Simulation summary

With HSE06+D3, we obtain for C₁₁H₈BrN₃O (space group P-1) (2 GPa) a calculated VBM–CBM gap of 3.06 eV. Calculations on Mg₃Zn₃Se₄Te₂ (space group P3m1) with r2SCAN+D3(BJ) (remark: doubtful: it includes the strain energy of another functional's geometry) yield a ΔH_f of -1.02 eV per atom. With PBEsol, we obtain for magnesium mercury sulfide (MgHgS₂) (space group P3m1) a directional harmonic mean hole mass ⟨1/m_h*⟩⁻¹ of 0.298 m_e, a G_VRH of 16.09 GPa, a polycrystalline Young's modulus (Hill) of 44.22 GPa, a C11 of 82.60 GPa and a C12 of 51.43 GPa. Calculations on gadolinium antimonide (GdSb₂) (space group P4/nmm) with PBEsol+U yield a D(E) averaged from about 0.4 eV below to about 0.4 eV above E_F of 0.593 states/eV per atom and a largest single-site spin moment (m_max) of 6.925 μB. With rSCAN, we obtain for HgPd₂Ag intermetallic (space group Fm-3m) a D(E) averaged from about 0.2 eV below to about 0.2 eV above E_F of 0.258 states/eV per atom and a Fermi-surface average of v_F of 8.327 10⁵ m/s. Calculations on Cs4Rb4ZnHgBi4 (space group C2/m) (at 0.5 GPa) with r2SCAN+D3(BJ) yield a calculated VBM–CBM gap of 0.80 eV. Calculations on NbCo₃Al₂ intermetallic (space group P4/mmm) with MS2 yield a D(E) averaged from about 0.2 eV below to about 0.2 eV above E_F of 0.462 states/eV per atom. With PBEsol, we obtain for tungsten phosphide (W₂P₃) (space group C2/m) a cell volume per atom of 15.1 A^3/atom. Calculations on CoAu2AgIn2 (space group R3m) with r2SCAN+rVV10 yield a D(E) averaged from about 0.2 eV below to about 0.2 eV above E_F of 0.453 states/eV per atom, a spin polarization near the Fermi level of -17.30 % and a largest single-site spin moment (m_max) of 2.226 μB. Calculations on Mg3Hg4STe6 (space group R3m) with MACE-MPA-0 (machine-learned potential) yield a ΔH_f of -0.50 eV per atom. With r2SCAN, we obtain for Lu₃MnFeSb₃O₁₄ (space group R-3m) (remark: not the ground state) a density of 7.653 g/cm^3, a mean distance to the closest neighbouring atom of 2.016 Å, an a-axis length of 7.340 Å, a length of lattice vector c of 17.09 Å and an average nearest-neighbor distance at the 8-coordinate Lu site of 2.398 Å. With PBEsol, we obtain for potassium indium bismuth hydride (KInBiH) (space group P3m1) a C33 of 18.44 GPa, a C44 of 11.76 GPa, a Poisson's ratio ν_H in the Hill approximation of 0.241, a v_L (polycrystal) of 2.628 km s⁻¹, a polycrystalline shear wave velocity of 1.535 km s⁻¹ and a Debye temperature from elastic constants of 166.5 K. Calculations on zinc lead sulfide (ZnPb₃S₄) (space group R-3m) with BEEF-vdW (remark: doubtful: it includes the strain energy of another functional's geometry) yield a ΔH_f of -0.55 eV per atom. Measurements on C14H22CuN4 (P-1) at ambient pressure find a volume of 8.91 Å³/atom (173 K, diffraction). With r2SCAN+D3(BJ), we obtain for C14H22CuN4 (space group P-1) (at 1 GPa) a cell volume per atom of 7.6 A^3/atom. Calculations on MnCo₂Al₃ intermetallic (space group P4/mmm) with PBEsol yield an a-axis length of 2.817 Å, a length of lattice vector c of 8.809 Å, a density of 6.028 g/cm^3 and a mean distance to the closest neighbouring atom of 2.458 Å. Calculations on Li2CrBr4 (space group C2/m) with PBEsol yield a cell volume per atom of 22.6 A^3/atom. With optB86b-vdW, we obtain for InSiGe₂C₃N (space group Pm) (with the lattice vectors of GaSiGe₂C₃N) a calculated direct band gap of 2.877 eV. With TASK, we obtain for Pd4AgAuSn2 (space group P4/nmm) a power reflection coefficient at 589 nm of 55.43 %, a n at 589 nm of 1.170, an absorption index k at 589 nm of 2.406, a n at 193 nm of 1.609 and an absorption index k at 193 nm of 1.932. Calculations on RhSn2 (space group I4/mcm) (-1% biaxial strain in the (110) plane) with optB86b-vdW yield a D(E) averaged from about 0.2 eV below to about 0.2 eV above E_F of 0.395 states/eV per atom. With MACE-MPA-0 (machine-learned potential), we obtain for nickel tin antimonide (Ni₄SnSb) (space group P4mm) a cell volume per atom of 14.7 A^3/atom. With mBEEF, we obtain for SnGeSe₂ (space group R-3m) (+2% uniaxial deformation along [11-20]) a cell volume per atom of 24.8 A^3/atom. Experiment gives Ba2LaRuO6 (P-1) a volume of 15.59 Å³/atom (diffraction). Calculations on barium lanthanum ruthenium oxide (Ba₂LaRuO₆) (space group R-3) with MACE-MPA-0+D3(BJ) (machine-learned potential) yield a cell volume per atom of 15.8 A^3/atom. Calculations on barium strontium aluminum oxide (BaSrAl₄O₈) (space group P1) with HSE06+BSE yield a n_BSE(589 nm) of 1.779. Calculations on Pd₂AgCu₃ intermetallic (space group Fddd) with EAM (force field) yield a lowest ω_opt(Γ) (< 0 if imaginary) of 43.47 1/cm. With HSE06, we obtain for cadmium palladium platinum germanide (CdPdPtGe₂) (space group I-4m2) a cell volume per atom of 18.4 A^3/atom. With HSE06, we obtain for uranium cobalt silicide (UCo₅Si₃) (space group P4/mmm) a D(E) averaged from about 0.2 eV below to about 0.2 eV above E_F of 0.272 states/eV per atom, a spin polarization near the Fermi level of 21.21 % and a largest single-site spin moment (m_max) of 2.038 μB. Calculations on Sn4C2TeSe (space group P-6m2) (at 6 GPa) with rMS-RPBEl (remark: doubtful) yield a D(E) averaged from about 0.2 eV below to about 0.2 eV above E_F of 0.372 states/eV per atom. With HSE06, we obtain for Ge₄SPoTe₂ (space group Fmm2) a calculated direct band gap of 0.479 eV. Calculations on manganese iron silicide (Mn₂FeSi) (space group P4/mmm) with MACE-MPA-0 (machine-learned potential) yield a cell volume per atom of 11.3 A^3/atom. With PET-OMAD-S (machine-learned potential), we obtain for Cu₁₂InSn₂ intermetallic (space group I4/m) a C44 of 61.12 GPa, a Poisson's ratio ν_H in the Hill approximation of 0.395, a v_L (polycrystal) of 4.089 km s⁻¹, a polycrystalline shear wave velocity of 1.703 km s⁻¹ and a Debye temperature from elastic constants of 242.2 K. Calculations on Pd5TlSb (space group P4/mmm) with BEEF-vdW yield a ΔH_f of -0.32 eV per atom. Calculations on RuIr₈ intermetallic (space group I4/mmm) (+3% uniaxial deformation along [100]) with PBEsol yield a D(E) averaged from about 0.2 eV below to about 0.2 eV above E_F of 0.875 states/eV per atom, a strain energy of 22.01 meV/atom and a uniaxial stress (tension positive) of 16.07 GPa.